According to SCAN, hexagonal TaSi<sub>2</sub> has a formation energy of -0.4 eV per atom. Measurements on it find a formation enthalpy of -0.4118 eV/atom (298 K). At the r²SCANh level, YAB (YAl<sub>3</sub>(BO<sub>3</sub>)<sub>4</sub>) (R32, #155) shows a volume of 9 Å³ per atom. Experiment gives it a volume of 9.03 Å³/atom (diffraction). At the r²SCAN0 level, trigonal FeI<sub>2</sub> (P-3m1, #164) shows a lattice constant a of 4.084 Å and a lattice constant c of 7.080 Å. In the lab, FeI2 (P-3m1) shows a = 4.04, c = 6.75 Å (CdI2 type). According to vdW-DF3-opt2, hexagonal InGaO<sub>3</sub> (P6<sub>3</sub>/mmc, #194) has a formation energy of -1.9 eV per atom. According to rev-vdW-DF2, XA-type Fe<sub>2</sub>CoSi has a volume of 11 Å³ per atom. According to r²SCAN+D4, monoclinic NbPt<sub>3</sub> (P2<sub>1</sub>/m, #11) has a volume of 16 Å³ per atom. Measurements on it find a volume of 15.35 Å³/atom (diffraction). At the PBE level, cubic Ni<sub>2</sub>HfGa (Fm-3m, #225) shows a formation energy of -0.5 eV per atom. At the r2SCAN level, rhombohedral B<sub>4</sub>C (lattice parameters and atomic positions from r2SCAN+rVV10) (remark: of the electrons alone, at long wavelengths) shows a refractive index of 2.80 and a birefringence of 0.282. Experimentally, B4C (R-3m) has a refractive index of 3.19 (at 18500 nm). According to rev-vdW-DF2, orthorhombic LaFeO3 (Pnma) has a spin moment of Fe of 2.48 μB. As measured, it has an ordered moment of 3.9 μB (orthorhombic perovskite, for Fe). At the r²SCAN+D3, Reuss's bound, as under hydrostatic pressure level, paraelectric SbSI (Pnma) shows a bulk modulus of 19 GPa. According to r²SCAN+U, ZnMn2O4 (I41/amd) has a calculated band gap of 1.5 eV. In experiments on it, the band gap is 1.7 eV (spinel, p-type). At the LDA level, orthorhombic CsCeCdSe<sub>3</sub> (Cmcm, #63) shows a formation energy of -1.3 eV per atom. According to r²SCAN+D4, NH4Cl (P-43m) has a formation energy of -0.7 eV per atom. When NH4Cl (solid, Pm-3m) is measured, the formation enthalpy is -315.4 kJ/mol (298 K). At the r²SCAN+rVV10 level, orthorhombic Sr<sub>2</sub>Bi<sub>2</sub>O<sub>5</sub> (Pnma, #62) shows a volume of 19 Å³ per atom. According to SCAN, cubic NbN has a lattice constant a of 4.404 Å. When it is measured, a = 4.37 Å (NaCl type). At the r²SCANh level, CdCl2-type NiI<sub>2</sub> (remark: in its own antiferromagnetic order) shows a net magnetic moment of 0.0 μB per atom.